We ran r2SCAN on K2BaPtO4 in I-4m2 (under biaxial strain of +2% in the (001) plane) and found that its lattice constant a is 6.426 Å, its lattice constant c is 6.904 Å, its density is 5.528 g/cm³, its mean distance to the nearest neighbour is 2.256 Å, its shortest distance from K to its first shell of neighbours is 2.604 Å and its longest distance from K to its first shell of neighbours is 2.873 Å.
We ran PBEsol on UAuCu4 in F-43m and found that its lattice constant a is 7.019 Å, its density is 13.24 g/cm³, its mean distance to the nearest neighbour is 2.613 Å, its shortest distance from U to its first shell of neighbours is 2.912 Å and its longest distance from U to its first shell of neighbours is 3.039 Å. Experimentally, it has a = 7.079 Å (AuBe5 type, annealed 8 days at 727 C, X-ray diffraction).
We ran PBEsol on MgCd in Pmma and found that its lattice constant a is 4.930 Å, its lattice constant b is 3.207 Å, its lattice constant c is 5.180 Å, its density is 5.544 g/cm³, its mean distance to the nearest neighbour is 3.019 Å and its shortest distance from Cd to another atom is 3.019 Å. Experiment gives it a = 5 Å (oP4, on the paper's own axes).
When La2Pt3Ag3 in Amm2 (under biaxial strain of +3.6% in the (001) plane) is calculated with r2SCAN, the lattice constant a is 4.758 Å, the lattice constant b is 6.056 Å, the lattice constant c is 12.01 Å, the density is 11.39 g/cm³, the mean distance to the nearest neighbour is 2.874 Å and the shortest distance from Ag to its first shell of neighbours is 2.799 Å.
We ran PBEsol on TiCo5 in Cm and found that its lattice constant a is 9.115 Å, its lattice constant b is 2.540 Å, its lattice constant c is 5.870 Å, its density is 8.673 g/cm³, its mean distance to the nearest neighbour is 2.415 Å and its β of the conventional cell is 105.2 °.
We ran r2SCAN on Ni2Cu4Al9 in P-3m1 (at 10 GPa) and found that its lattice constant a is 3.990 Å, its lattice constant c is 14.38 Å, its density is 5.146 g/cm³, its mean distance to the nearest neighbour is 2.370 Å, its shortest distance from Ni to its first shell of neighbours is 2.349 Å and its longest distance from Ni to its first shell of neighbours is 2.695 Å.
When iridium diboride (IrB2) in Pmmn (at 5 GPa) is calculated with r2SCAN, the lattice constant a is 3.127 Å, the lattice constant b is 4.510 Å, the lattice constant c is 4.006 Å, the density is 12.57 g/cm³, the mean distance to the nearest neighbour is 1.916 Å and the shortest distance from Ir to its first shell of neighbours is 2.146 Å.
When Sb2Si3S9 in P63/m (under biaxial strain of +2% in the (0001) plane) is calculated with r2SCAN+D3(BJ), the lattice constant a is 8.578 Å, the lattice constant c is 11.47 Å, the density is 2.800 g/cm³, the mean distance to the nearest neighbour is 2.171 Å, the shortest distance from Sb to its first shell of neighbours is 2.485 Å and the longest distance from Sb to its first shell of neighbours is 2.485 Å.
When MgZnO2 in Pm is calculated with r2SCAN, the lattice constant a is 5.156 Å, the lattice constant b is 6.505 Å, the lattice constant c is 5.639 Å, the density is 4.273 g/cm³, the mean distance to the nearest neighbour is 1.966 Å and the β of the conventional cell is 90.02 °.
We ran HSE06 on RuFeP4 in P2/m (under biaxial strain of +1% in the (001) plane) and found that its lattice constant a is 5.038 Å, its lattice constant b is 2.810 Å, its lattice constant c is 5.738 Å, its density is 5.740 g/cm³, its mean distance to the nearest neighbour is 2.254 Å and its shortest distance from Fe to its first shell of neighbours is 2.255 Å.
When MnCo2Ni4Pt in Fmm2 is calculated with r2SCAN, the lattice constant a is 5.077 Å, the lattice constant b is 8.288 Å, the lattice constant c is 8.885 Å, the density is 10.71 g/cm³ and the mean distance to the nearest neighbour is 2.511 Å.
When TaV3Cu2 in Pm is calculated with r2SCAN, the lattice constant a is 3.978 Å, the lattice constant b is 3.261 Å, the lattice constant c is 6.579 Å, the density is 9.405 g/cm³ and the mean distance to the nearest neighbour is 2.572 Å.
We ran r2SCAN on AgZnTe2 in I-42d and found that its lattice constant a is 6.279 Å, its lattice constant c is 12.05 Å, its density is 5.990 g/cm³, its mean distance to the nearest neighbour is 2.657 Å, its shortest distance from Te to its first shell of neighbours is 2.630 Å and its longest distance from Te to its first shell of neighbours is 2.737 Å.
When Hf2NiSi2 in C2/m (under biaxial strain of -2.4% in the (001) plane) is calculated with r2SCAN, the lattice constant a is 9.433 Å, the lattice constant b is 3.762 Å, the lattice constant c is 9.483 Å, the density is 10.43 g/cm³, the mean distance to the nearest neighbour is 2.423 Å and the shortest distance from Ni to its first shell of neighbours is 2.226 Å.
We ran r2SCAN+rVV10 on Pb3CdSSe3 in Imm2 (uniaxially strained by +1% along [100]) and found that its lattice constant a is 4.144 Å, its lattice constant b is 8.500 Å, its lattice constant c is 12.27 Å, its density is 7.709 g/cm³, its mean distance to the nearest neighbour is 2.773 Å and its shortest distance from S to its first shell of neighbours is 2.687 Å.
We ran r2SCAN on TiCu5Au4 in C2/m and found that its lattice constant a is 8.386 Å, its lattice constant b is 3.889 Å, its lattice constant c is 8.837 Å, its density is 13.32 g/cm³, its mean distance to the nearest neighbour is 2.669 Å and its β of the conventional cell is 93.55 °.
When MgHg3S2Se2 in R3m (under biaxial strain of -1% in the (0001) plane) is calculated with r2SCAN, the lattice constant a is 4.210 Å, the lattice constant c is 41.71 Å, the density is 6.599 g/cm³, the mean distance to the nearest neighbour is 2.555 Å, the shortest distance from Hg to its first shell of neighbours is 2.562 Å and the longest distance from Hg to its first shell of neighbours is 2.674 Å.
When vacancy-ordered double perovskite cesium hexachlorostannate is calculated with PBEsol, the lattice constant a is 10.33 Å, the density is 3.603 g/cm³ and the mean distance to the nearest neighbour is 2.716 Å. Experiment gives Cs2SnCl6 (Fm-3m) a = 10.37 Å (K2PtCl6 type (J1_1)).
When Ta2WMo6 in C2/m (uniaxially strained by +2% along [001]) is calculated with r2SCAN, the lattice constant a is 13.07 Å, the lattice constant b is 4.465 Å, the lattice constant c is 5.385 Å, the density is 12.74 g/cm³, the mean distance to the nearest neighbour is 2.728 Å and the shortest distance from Mo to its first shell of neighbours is 2.722 Å.
We ran PBEsol on Ba2MnMoO6 in Fm-3m (at 10 GPa) (remark: doubtful) and found that its lattice constant a is 7.742 Å, its density is 7.466 g/cm³, its mean distance to the nearest neighbour is 2.084 Å and its mean distance from the Mn site to its 6 nearest neighbours is 1.916 Å. In the lab, Ba2MnMoO6 (Fm-3m) at ambient pressure shows a = 8.163 Å (1.5 K, high-resolution neutron powder diffraction).
We ran r2SCAN+rVV10 on NbWSe5 in P21/m and found that its lattice constant a is 9.457 Å, its lattice constant b is 3.446 Å, its lattice constant c is 10.25 Å, its density is 7.238 g/cm³, its mean distance to the nearest neighbour is 2.510 Å and its β of the conventional cell is 112.7 °.
We ran r2SCAN on NbCo2NiSi5 in P3m1 and found that its lattice constant a is 3.827 Å, its lattice constant c is 9.531 Å, its density is 5.629 g/cm³, its mean distance to the nearest neighbour is 2.315 Å, its shortest distance from Si to its first shell of neighbours is 2.274 Å and its longest distance from Si to its first shell of neighbours is 2.791 Å.
We ran r2SCAN on Nb2Co3Al3 in P4mm (+0.75% uniaxial strain along [110]) and found that its lattice constant a is 3.827 Å, its lattice constant c is 7.472 Å, its density is 6.730 g/cm³, its mean distance to the nearest neighbour is 2.558 Å, its shortest distance from Co to its first shell of neighbours is 2.462 Å and its longest distance from Co to its first shell of neighbours is 2.749 Å.
When PbSiC2 in Pmm2 (at 0.5 GPa) is calculated with r2SCAN+rVV10, the lattice constant a is 2.669 Å, the lattice constant b is 3.131 Å, the lattice constant c is 7.422 Å, the density is 6.942 g/cm³, the mean distance to the nearest neighbour is 1.888 Å and the shortest distance from Pb to its first shell of neighbours is 2.520 Å.